First-principles data

Formula; Space group; System; Functional; Remark; Result; observed
Sn₂GeTe₃; P3̄m1, trigonal; -; DFT (r2SCAN); -; V/N 30 Å³/atom; -
CuInW2O8; P2; -; MACE-MPA-0 (machine-learned potential); without LO-TO splitting; highest optical phonon frequency at Γ 787 1/cm; -
ordered CdS₀.₅Se₀.₅; P3m1, trigonal; -; DFT (PBEsol); -; V/N 26 Å³/atom; -
antifluorite dirubidium oxide; Fm3̄m, cubic; -; GW (G0W0 from PBE); -; calculated band gap 2.6 eV; -
GeMnAlO4; Pnma; -; PBE+U; -; E_f -2.2 eV/atom; -
WReS₂Te₂; P6̄m2, hexagonal; -; DFT (PBEsol); doubtful: it includes the strain energy of another functional's geometry; E_f -0.3 eV/atom; -
BaFe2P2O8; P-1; +2.4% uniaxial strain along [010], other dimensions held; DFT (r2SCAN); -; "maximum local spin moment 3.653 μB; strain energy Es 3.623 meV atom⁻¹; stress along the uniaxial loading direction (positive for tension) 4.379 GPa"; unstrained BaFe2P2O8 (R-3): ordered moment 5 μB (for Fe, powder neutron diffraction)
ordered Cd₀.₄Zn₀.₆S; R3m, rhombohedral; -3% (112̄0) biaxial strain, out-of-plane dimension fixed; DFT (PBEsol); -; conduction-band effective mass 0.16 mₑ; -